{"formula": "Co2Ge3O8(110) slab", "sg": "No. 12", "case": "14.7 Å film", "xc": "r²SCAN", "largest local spin magnetic moment μ_spin [Bohr magnetons]": 2.593}
{"formula": "O4TiV(110) slab", "sg": "No. 109", "case": "11.4 Å film", "xc": "HISS", "largest local spin magnetic moment μ_spin [Bohr magnetons]": 1.548}
{"formula": "F6NiSr2", "sg": "No. 164", "xc": "rev-vdW-DF2+SOC", "largest local spin magnetic moment μ_spin [Bohr magnetons]": 1.653, "maximum on-site orbital magnetic moment (absolute value) [Bohr magnetons]": 0.150}
{"formula": "F6SnSr", "sg": "No. 148", "case": "neutral vacant F site, 32-atom cell", "xc": "PBEsol", "remark": "doubtful: differences from other cells or methods may come from unequal k-meshes, smearings or other settings", "largest local spin magnetic moment μ_spin [Bohr magnetons]": 0.159}
{"formula": "BiO3V(100) slab", "sg": "No. 62", "case": "8.4 Å film", "xc": "r²SCAN", "largest local spin magnetic moment μ_spin [Bohr magnetons]": 1.702}
{"formula": "VSn2S4Se2", "sg": "C2/m", "case": "sheet, 2 layers", "xc": "HSE06+D3(BJ)", "largest local spin magnetic moment μ_spin [Bohr magnetons]": 1.138}
{"formula": "Ba3LaO8RuZn", "sg": "No. 38", "xc": "r²SCAN", "largest local spin magnetic moment μ_spin [Bohr magnetons]": 1.994}
{"formula": "cotunnite HfO2", "case": "Re atom occupying a Hf lattice site, 1 in 8", "xc": "r²SCAN+D3(BJ)-ATM", "remark": "doubtful: differences from other cells or methods may come from unequal k-meshes, smearings or other settings", "largest local spin magnetic moment μ_spin [Bohr magnetons]": 1.655}
{"formula": "CoY2Zn(110) slab", "sg": "No. 123", "case": "4.8 Å film", "xc": "BLYP", "largest local spin magnetic moment μ_spin [Bohr magnetons]": 0.000}
{"formula": "LuNOV", "sg": "No. 123", "xc": "PBEsol", "largest local spin magnetic moment μ_spin [Bohr magnetons]": 2.092}
{"formula": "Cs4O4Rh(100) slab", "sg": "No. 87", "case": "4.3 Å film", "xc": "r²SCAN+D3(BJ)", "remark": "not the ground state", "largest local spin magnetic moment μ_spin [Bohr magnetons]": 1.441}
{"formula": "Cs3IrO4", "sg": "No. 139", "xc": "r²SCAN+D3(BJ)-ATM", "largest local spin magnetic moment μ_spin [Bohr magnetons]": 0.784}
{"formula": "In3N8Sc4Y", "sg": "No. 10", "case": "neutral vacant In site (site 2 of 2), 32-atom cell", "xc": "HLE16", "largest local spin magnetic moment μ_spin [Bohr magnetons]": 0.420}
{"formula": "FeLiO3", "sg": "No. 1", "xc": "PBEsol", "remark": "not the ground state", "largest local spin magnetic moment μ_spin [Bohr magnetons]": 2.146}
{"formula": "CeLi3Sb2(10-10) slab", "sg": "No. 164", "case": "15.7 Å film", "xc": "PBEsol", "largest local spin magnetic moment μ_spin [Bohr magnetons]": 0.927}
{"formula": "GeKRbZn", "sg": "No. 38", "case": "Pb atom occupying a K lattice site, 1 in 8", "xc": "HSEsol", "largest local spin magnetic moment μ_spin [Bohr magnetons]": 0.096}
{"formula": "F6MoSr(110) slab", "sg": "No. 87", "case": "13.0 Å film", "xc": "r²SCAN", "largest local spin magnetic moment μ_spin [Bohr magnetons]": 1.864}
{"formula": "Cl6MnRh", "sg": "No. 5", "xc": "HSE06", "largest local spin magnetic moment μ_spin [Bohr magnetons]": 3.764}
{"formula": "CuK6O8Si2", "sg": "No. 2", "xc": "vdW-DF2", "largest local spin magnetic moment μ_spin [Bohr magnetons]": 0.524}
{"formula": "Br6FeZr", "sg": "No. 12", "xc": "LDA", "largest local spin magnetic moment μ_spin [Bohr magnetons]": 3.470}
{"formula": "wurtz-stannite Cu2MnS4Si", "xc": "LDA", "largest local spin magnetic moment μ_spin [Bohr magnetons]": 4.563, "measured": "ordered moment = 4.1 μB (for Mn, give or take 0.1, at 2 K, by neutron diffraction, on a powder)"}
{"formula": "FeB", "sg": "Cmcm", "xc": "AM05", "remark": "doubtful: the result may owe much to the strain of another method's geometry", "largest local spin magnetic moment μ_spin [Bohr magnetons]": 1.527, "measured": "FeB (Pnma): ordered moment = 1.1 μB (for Fe, 4 K, magnetisation)"}
{"formula": "Ti3IrCo2", "sg": "P4/mmm", "case": "(110) surface, 8.3 Å film", "xc": "PBEsol", "remark": "doubtful", "largest local spin magnetic moment μ_spin [Bohr magnetons]": 0.000, "spin polarization near the Fermi level [%]": -0.10}
{"formula": "MgMn2F6", "sg": "R-3", "case": "(0001) surface, 10.1 Å film", "xc": "PBEsol+SOC", "largest local spin magnetic moment μ_spin [Bohr magnetons]": 4.560, "maximum on-site orbital magnetic moment (absolute value) [Bohr magnetons]": 0.001}